DFT results

With PBEsol, we obtain for Ga$_2$InN$_2$As (#44) a theoretical electronic band gap of 0.00 eV.
Calculations on HfSrCO (#156) with HSE06@PBE yield a theoretical electronic band gap of 2.28 eV.
Calculations on MgSiN2 (P3m1) (+1% biaxial strain in the (0001) plane) with GW (G0W0 from PBE) yield a theoretical electronic band gap of 2.64 eV. In experiments on unstrained MgSiN2 (Pna21), the band gap is 5.6 eV (X-ray emission and absorption).
Calculations on SnZn$_2$GeO$_6$ (#146) (+2% isotropic strain within the (0001) plane) with rVV10+U yield a theoretical electronic band gap of 1.52 eV.
With PBEsol, we obtain for MnCoLi$_6$N$_4$ (#23) (under biaxial strain of +1.5% in the (001) plane, other dimensions fixed) (remark: doubtful) a theoretical electronic band gap of 0.00 eV.
Calculations on SiGe (#160) (-2% isotropic strain within the (11-20) plane) with GFN1-xTB (tight binding) yield a theoretical electronic band gap of 0.00 eV. Measurements on Si0.5Ge0.5 (alloy, amorphous) find an optical gap of 1.43 eV (film, hydrogenated a-Si,Ge:H, about 50 at.% Ge, magnetron sputtered, Tauc plot).
Calculations on anatase-type zirconia with PBEsol yield a theoretical electronic band gap of 3.89 eV. In the lab, ZrO2 (P21/c) shows a band gap of 5.5 eV.
With r2SCAN, we obtain for Heusler AlFe$_2$Mn (#225) (keeping the MnFe$_2$Si lattice) a theoretical electronic band gap of 0.00 eV.
Calculations on V$_5$TaC$_4$Si$_2$ (#164) with LAK yield a theoretical electronic band gap of 0.00 eV.
Calculations on B2 ruthenium monosilicide (under +1.2% shear between [001] and [110]) with LDA yield a theoretical electronic band gap of 0.00 eV. In the lab, unstrained RuSi (P213) shows a band gap of 0.31 eV (activated resistivity).
Calculations on Ti$_2$ZrBa$_3$O$_9$ (#25) (at p = 6 GPa) with r2SCAN+rVV10 yield a theoretical electronic band gap of 2.60 eV.
Calculations on LaH2F (P6/mmm) with PW91 yield a theoretical electronic band gap of 2.48 eV.
Calculations on TiGe (#216) with PBE yield a theoretical electronic band gap of 0.18 eV.
Calculations on hexagonal zinc telluride (#186) with GW (G0W0 from PBE) yield a theoretical electronic band gap of 2.28 eV. When ZnTe (P63mc) is measured, the band gap is 2.3 eV (nanostructure, micro-photoluminescence of single nanowires at room temperature).
With HSE03, we obtain for CrTaN2 (Cm) (remark: not the ground state) a theoretical electronic band gap of 0.00 eV.
With LDA, we obtain for Zn$_4$MgS$_5$ (#160) a theoretical electronic band gap of 2.20 eV.
Calculations on TiZrSr$_2$O$_6$ (#123) (at p = 2 GPa) with HSE03 yield a theoretical electronic band gap of 3.13 eV.
Calculations on BaMgPt6O8 (Pm-3) with PBE yield a theoretical electronic band gap of 0.00 eV.
With PBE, we obtain for Pb$_2$InAuLi$_4$ (#166) a theoretical electronic band gap of 0.00 eV.
With HSE06@PBE, we obtain for Ge$_2$Si (#156) (-0.75% axial strain in the [11-20] direction) a theoretical electronic band gap of 0.91 eV.
Calculations on Zr$_2$SrBa$_3$O$_8$ (#38) (+3% axial strain in the [001] direction) with PBEsol yield a theoretical electronic band gap of 3.20 eV.
Calculations on Ge$_3$Si$_5$ (#35) (+1.6% axial strain in the [010] direction) with r2SCAN yield a theoretical electronic band gap of 0.59 eV.
Calculations on AuScF$_4$ (#166) with PW91 yield a theoretical electronic band gap of 0.56 eV.
Calculations on AlGa$_3$In$_2$P$_6$ (#156) with r2SCANh yield a theoretical electronic band gap of 1.86 eV.